We ran r²SCAN on GaSiAs (space group P3m1, trigonal) and found that its volume is 21.9 Å³/atom.

When Cs2Ag2ZrTe4 (cesium silver zirconium telluride) (space group P42/mcm, tetragonal) is calculated with r²SCAN, the formation energy is -0.96 eV/atom.

We ran evGW0 on lithium gallate (space group I-42d, tetragonal) and found that its calculated band gap is 6.50 eV. Experiment gives LiGaO2 (Pna21) an optical gap of 5.6 eV (at an unstated temperature, on a sample made by ion exchange).

We ran optB86b-vdW on SnSb2Te4 (space group R-3m, rhombohedral) and found that its density is 6.40 g/cm³ and its energy above competing phases is -1 meV/atom. As measured, it has a density of 6.493 g/cm³ (trigonal, calculated from lattice parameters).

We ran r2SCAN+rVV10 on potassium tetraselenoantimonate (space group I-43m, cubic) (remark: without LO-TO splitting) and found that its highest zone-center phonon is 241 cm-1.

When magnesite (magnesium carbonate) (space group R-3c, rhombohedral) is calculated with HSE, the electronic permittivity is 2.61, the lowest optical vibration at Γ is 210 cm⁻¹ and the highest vibration at Γ, with the longitudinal shift is 1648 cm⁻¹.

We ran r2SCAN, at 0 K, by one route on Na2CdZnF6 (sodium cadmium zinc fluoride) (space group R3, rhombohedral) and found that its spontaneous polarisation is 26.7 μC/cm².

When RbAgTe (rubidium silver telluride) (space group Pnma, orthorhombic) is calculated with HSE06+D3, the magnetic moment is 0.00 μB/atom.